Crystal & Space group & System & Method & Remark & Result & experiment \\
\hline
ScSeF & C2/m, monoclinic & - & SevenNet-l3i5+D3(BJ) (machine-learned potential) & without LO-TO splitting & maximum zone-center phonon frequency (no LO-TO splitting) 320 cm^-1 & - \\
RbScO₂ (rubidium scandium oxide) & P6₃/mmc, hexagonal & -2% uniaxial strain along [1-100] & CAM-B3LYP & - & theoretical lowest direct bandgap 8.720 eV; ΔE vs. the undeformed cell 3.923 meV/atom; σ (uniaxial, tension positive) -4.307 GPa & - \\
LaScInN₃ (lanthanum scandium indium nitride) & Imm2, orthorhombic & - & PBEsol & doubtful: the gap is so narrow that the bands may be inverted & electron band mass 0.22 m₀ & - \\
Hf₂PtSe₃Te₃ & Cm, monoclinic & -2% uniaxial strain along [010] & r2SCAN+D3(BJ) & - & longest center-to-vertex distance in the Te coordination polyhedron 2.937 angstrom; mean ε_trans 0.578 % & - \\
NaAsTe₂ & R3̄m, rhombohedral & - & PBEsol & - & lowest optical phonon frequency at Γ (imaginary shown as negative) 97.59 cm^-1 & - \\
cubic antiperovskite Ca₃GeO & Pm3̄m, cubic & - & HSE06 & - & volume 21.0 Å³ per atom & volume = 21.14 Å³/atom (diffraction) \\
intermetallic MnRu₃Sn₈ & P422, tetragonal & - & PBEsol & - & volume 19.3 Å³ per atom & - \\
intermetallic TaRuAl & Cmcm, orthorhombic & - & r2SCAN+SOC & - & electronic density of states near the Fermi level (within about 0.2 eV) 0.358 states/eV per atom & - \\
intermetallic ZrTiAgIn & P4mm, tetragonal & on the lattice of ZrTiCuIn & PBEsol & - & ρ × λ parallel to the c axis 29.39 10⁻¹⁶ Ω m² & - \\
CuCd₂AlS₄ (copper cadmium aluminum sulfide) & I4̄, tetragonal & on the lattice of CuHg2AlS4 & PET-OMAD-S (machine-learned potential) & - & lowest optical phonon frequency at Γ (imaginary shown as negative) 63.32 cm^-1 & - \\
Zr2VC2N & I4/mmm & - & r2SCAN & - & bulk resistivity × MFP, directional mean 14.30 10⁻¹⁶ Ω m²; in-plane ρ0 × λ (⊥ c) 18.43 10⁻¹⁶ Ω m²; ρ × λ parallel to the c axis 9.882 10⁻¹⁶ Ω m² & - \\
Li₂HgSiTe₄ & I4̄2m, tetragonal & - & r2SCAN+D4 & - & theoretical lowest direct bandgap 1.189 eV & - \\
Li2GeSSe2 & Cmc21 & - & rSCAN & doubtful: it includes the strain energy of another functional's geometry & heat of formation -0.93 eV/atom & - \\
CaGa2S2Se2 & Cccm & - & PBEsol & - & mh* (harmonic average over directions) 0.646 m₀; VRH shear modulus G 24.02 GPa; modulus of elasticity (Hill average) 60.22 GPa; νH 0.253; isotropic aggregate VP 4.183 km s⁻¹ & - \\
Mg₅CdS₂Se₂Te₂ & P1, triclinic & - & r2SCANh & - & volume 27.4 Å³ per atom & - \\
BaHN & I4mm & - & optB88-vdW & - & heat of formation -0.75 eV/atom & BaHN (Fm-3m): formation enthalpy = -53.8 kcal/mol (298 K) \\